First-principles data

CuAs7PS7Br in P21/c; HSE12; calculated width of the largest electronic gap close to EF 2.933 eV; calculated highest occupied to lowest unoccupied eigenvalue gap 2.933 eV
CaMgSc4O8 in R3m, neutral O vacancy (next to 1 Ca, 1 Mg and 2 Sc), 28-atom cell; HSE06; calculated width of the largest electronic gap close to EF 3.364 eV; calculated highest occupied to lowest unoccupied eigenvalue gap 1.830 eV
MgCd3Te4 in Pm, neutral Cd vacancy (site 3 of 3), 32-atom cell; HSE06; calculated width of the largest electronic gap close to EF 1.631 eV; calculated highest occupied to lowest unoccupied eigenvalue gap 0.000 eV; highest spin magnetic moment among all atomic sites 0.294 μ_B
monoclinic InBi3Se6 in P21/m, no. 11, S_Se (site 2 of 6), 1 in 24; EV93; calculated width of the largest electronic gap close to EF 0.733 eV; calculated highest occupied to lowest unoccupied eigenvalue gap 0.733 eV [measured: Bi1.5In0.5Se3 (alloy, R-3m): band gap = 0.6 eV (film, optical)]
Li2ThTl2S4 in C2/m, Sb substituting for S (next to 1 Li), 1 in 16; DD-PBE0 (remark: doubtful: the run may have ended in a false, metastable or unconverged electronic or spin state); calculated width of the largest electronic gap close to EF 1.249 eV; calculated highest occupied to lowest unoccupied eigenvalue gap 0.000 eV; M_tot per cell 0.500 μ_B; highest spin magnetic moment among all atomic sites 0.198 μ_B
Rb2Co2NiS4 in Fmmm; r²SCAN; calculated width of the largest electronic gap close to EF 0.502 eV; calculated highest occupied to lowest unoccupied eigenvalue gap 0.502 eV
monoclinic GaCs3P2 in P21/c, no. 14; TASK; calculated width of the largest electronic gap close to EF 2.374 eV; calculated highest occupied to lowest unoccupied eigenvalue gap 2.374 eV
orthorhombic CuLuSrSe3 in Cmcm, no. 63; PBE0-1/3; calculated width of the largest electronic gap close to EF 3.198 eV; calculated highest occupied to lowest unoccupied eigenvalue gap 3.198 eV
ordered PtS0.75Se1.25, Sn_Pt (site 3 of 4) in a sheet, 1 in 12; HSE06; calculated width of the largest electronic gap close to EF 2.125 eV; calculated highest occupied to lowest unoccupied eigenvalue gap 2.125 eV
tetragonal Al2InBN4 in P-42m, no. 111; DSH; calculated width of the largest electronic gap close to EF 3.790 eV; calculated highest occupied to lowest unoccupied eigenvalue gap 3.790 eV
monoclinic Al7P4As3 in Cm, no. 8; vdW-DF2; calculated width of the largest electronic gap close to EF 1.720 eV; calculated highest occupied to lowest unoccupied eigenvalue gap 1.720 eV
monoclinic ZrHfGe2O8 in Pm, no. 6; HISS+SOC; calculated width of the largest electronic gap close to EF 4.921 eV; calculated highest occupied to lowest unoccupied eigenvalue gap 4.921 eV
monoclinic Mn2Na3SbO6 in C2/m, no. 12; HSE06; calculated width of the largest electronic gap close to EF 2.751 eV; calculated highest occupied to lowest unoccupied eigenvalue gap 2.751 eV; highest spin magnetic moment among all atomic sites 4.438 μ_B
BaYAgS2Se in Cmcm, Sb substituting for Se, 1 in 6; HSE06; calculated width of the largest electronic gap close to EF 1.362 eV; calculated highest occupied to lowest unoccupied eigenvalue gap 0.000 eV; M_tot per cell 1 μ_B; highest spin magnetic moment among all atomic sites 0.264 μ_B
orthorhombic SnAgScS4 in Imma, no. 74; r²SCAN+SOC; calculated width of the largest electronic gap close to EF 0.367 eV; calculated highest occupied to lowest unoccupied eigenvalue gap 0.367 eV
LiNbO3-type ZnSnO3 in R3c, Ca substituting for Sn, 1 in 8; PBE0; calculated width of the largest electronic gap close to EF 2.285 eV; calculated highest occupied to lowest unoccupied eigenvalue gap 1.447 eV; M_tot per cell 2 μ_B; highest spin magnetic moment among all atomic sites 0.329 μ_B [measured: undoped ZnSnO3 (R3c): band gap = 3.4 eV]